Simulation summary

- D023 titanium trialuminide: DFT (LDA) density of states within about 0.2 eV of the Fermi level 0.350 states/eV per atom
- copper scandium oxide [No. 194], fixed CuGaO2 cell: GW (G0W0@PBEsol) calculated band gap 2.98 eV [experimental value: unstrained CuScO2 (3-layer polytype, R-3m): optical gap 3.88 eV (powder, UV-vis absorption spectra)]